| formula | symmetry | experiment | method | atomic volume [Å3/atom] |
|---|---|---|---|---|
| C15 Fe$_2$Gd | - | - | optB86b-vdW | 15.6 |
| wurtzite CdSe | - | volume = 28.05 Å³/atom (diffraction) | DFT (LDA) | 27.1 |
| TiAg$_2$Cs$_2$S$_4$ | P4$_2$/mcm | volume = 27.35 Å³/atom (153 K, diffraction) | vdW-DF3-opt2 | 27.0 |
| spinel CdEr$_2$S$_4$ | - | volume = 24.42 Å³/atom (diffraction) | B3LYP | 25.8 |
| NiAs-type SnPt | - | volume = 19.91 Å³/atom (diffraction) | DFT-HSE06 | 20.1 |
| ZrSiS | P4/nmm | volume = 16.95 Å³/atom (diffraction) | SCAN | 17.1 |
| AgZr$_2$ | I4/mmm | volume = 21.08 Å³/atom (diffraction) | r2SCANh | 21.3 |
| Na$_3$Li(SO$_4$)$_2$·6H$_2$O | R3c | - | PBE+D3 | 9.6 |
| perovskite CoKF$_3$ | - | volume = 13.49 Å³/atom (diffraction) | vdW-DF3-opt2 | 13.3 |
| cubic perovskite TlMnCl3 | Pm-3m | - | PBE+U | 26.6 |
| SnMn$_3$ | P6$_3$/mmc | volume = 15.77 Å³/atom (diffraction) | RPBE | 15.5 |
| cubic SiP$_2$O$_7$ | Pa$\bar{3}$ | SiP2O7 (P21/c): volume = 10.88 Å³/atom (diffraction) | LAK | 11.2 |
| L21 SnCuRh$_2$ | - | volume = 14.51 Å³/atom (diffraction) | PET-OMATPES (a learned potential that was trained on r2SCAN), at its own relaxed structure and not DFT's | 14.6 |
| half-Heusler SnNiZr | F$\bar{4}$3m | volume = 19.04 Å³/atom (diffraction) | rVV10 | 19.8 |
| PbFeO$_4$B | Pnma | volume = 12.39 Å³/atom (293 K, diffraction) | r2SCAN+D3 | 12.4 |
| delta-MoN | P6$_3$mc | volume = 10.01 Å³/atom (diffraction) | HSEsol | 9.7 |